DFT results

compound	symmetry	system	theory	remark	result	experiment
ScAuAg	I4mm, #107	-	DFT (LDA)	-	density of states within about 0.4 eV of the Fermi level 0.379 states/eV per atom	-
AgHg<sub>2</sub>GaTe<sub>4</sub>	I-42m, #121	(001) in-plane biaxial strain of -2.4%	PET-OMAD-S+D3(BJ) (machine-learned potential)	-	lowest optical phonon at the zone centre (negative if imaginary) 10.88 cm⁻¹	-
Ca<sub>3</sub>Cd<sub>2</sub>Cu<sub>2</sub>As<sub>4</sub>	P-3m1, #164	-	GAM	-	lowest optical phonon at the zone centre (negative if imaginary) 45.05 cm⁻¹	-
Ti<sub>3</sub>MoSi<sub>2</sub>	Fmm2, #42	+2% [010] uniaxial strain	DFT-r2SCAN	-	volume 15.2 Å³/atom	-
AcCuF6	C2/m	at 2.5 GPa	DFT-HSE06	-	lattice constant a 6.132 Å; lattice constant b 7.103 Å; lattice constant c 4.690 Å; density 6.749 g/cm³; mean distance to the nearest neighbour 1.963 Å; shortest distance from Ac to its first shell of neighbours 2.640 Å	-
GdGa<sub>3</sub>O<sub>6</sub>	R3, #146	ε = +2.4% along [0001], all other strain components zero	DFT-HSE06	-	lowest optical phonon at the zone centre (negative if imaginary) 126.0 cm⁻¹	-
Cu3RhAl4	Im-3m	-	HISS	-	bulk modulus 151 GPa	-
PtAuBi<sub>3</sub>	P2<sub>1</sub>/m, #11	-	DFT-r2SCAN	-	volume 26.1 Å³/atom	-
SrCaNBr	R3m, #160	-	HLE17	-	electron effective mass 0.71 m_e	-
SbAsN<sub>6</sub>	R3, #146	-	DFT-PBEsol	-	theoretical band gap 0.80 eV	-
Ag<sub>4</sub>Pt<sub>2</sub>GaGe	P-6m2, #187	-	DFT-r2SCAN	-	density 11.38 g/cm³; mean distance to the nearest neighbour 2.664 Å; lattice constant a 4.304 Å; lattice constant c 8.770 Å; mean distance from the Ag site to its 11 nearest neighbours 2.895 Å	-
Zr<sub>3</sub>Ti<sub>3</sub>Sn<sub>2</sub>P	P-62m, #189	-	DFT-PBEsol	doubtful	resistivity from phonons at 300 K (in the basal plane) 106.6 μΩ cm; resistivity from phonons at 300 K (along c) 22.30 μΩ cm; electron-phonon coupling constant λ 0.152; electrons' mean free path at 300 K 8.555 nm	-
Hf<sub>2</sub>Sn<sub>2</sub>Se<sub>5</sub>S<sub>3</sub>	Cm, #8	-	TM	doubtful	electron effective mass 0.53 m_e	-
HfAg<sub>3</sub>S<sub>4</sub>	P-43m, #215	-	HISS	-	density of states within about 0.2 eV of the Fermi level 0.595 states/eV per atom; shear modulus (Hill average) 9.68 GPa; Young's modulus (Hill average) 25.37 GPa; elastic constant C11 47.93 GPa; elastic constant C12 9.55 GPa; elastic constant C44 5.89 GPa	-
zinc telluride	-	-	DFT-PBEsol	doubtful	mean electronic relative permittivity 9.079; long-wavelength refractive index (mean over directions) 3.013	electronic permittivity = 7.3 (optical dielectric constant), refractive index = 2.719 (at 2000 nm, 293 K, recommended fit to published measurements)
Ca<sub>2</sub>SnSe<sub>2</sub>S	Imm2, #44	(001) in-plane biaxial strain of +1.5%	TPSSh	-	theoretical band gap 1.84 eV	-
Mg<sub>4</sub>ZnO<sub>5</sub>	I4/mmm, #139	-	PET-OMat-S (machine-learned potential)	-	lowest optical phonon at the zone centre (negative if imaginary) 127.8 cm⁻¹; mean lattice thermal conductivity at 300 K 14.61 W/(m K); lattice thermal conductivity across the c axis at 300 K 16.62 W/(m K); mean lattice thermal conductivity at 300 K with a single isotope of each element 15.11 W/(m K)	-
LiTlRuH<sub>6</sub>	P312, #149	-	PBEsol+DMFT	-	theoretical band gap 1.09 eV	-
ScNiCu	Cmcm, #63	-	DFT-r2SCAN	-	resistivity at 300 K 20.6 μΩ cm	-
Co<sub>2</sub>LiSn	Fm-3m, #225	-	r²SCAN+SOC	-	density of states within about 0.2 eV of the Fermi level 0.493 states/eV per atom	-
NaAgCdSnS<sub>4</sub>	I-4, #82	-	DD-r²SCANH+SOC	-	theoretical smallest direct gap 2.539 eV	-
MgGeN2	R-3m	-	DFT-PBEsol	without LO-TO splitting	highest zone-center phonon 670 cm-1	-
LaPd<sub>2</sub>Ga<sub>3</sub>	P6/mmm, #191	-	DFT-r2SCAN	-	resistivity from phonons at 300 K (in the basal plane) 18.57 μΩ cm; resistivity from phonons at 300 K (along c) 19.06 μΩ cm; electron-phonon coupling constant λ 0.522; electrons' mean free path at 300 K 7.653 nm	-
Ca<sub>5</sub>Au<sub>2</sub>O<sub>8</sub>	I4/mmm, #139	-	DFT-PBEsol	-	volume 12.9 Å³/atom	-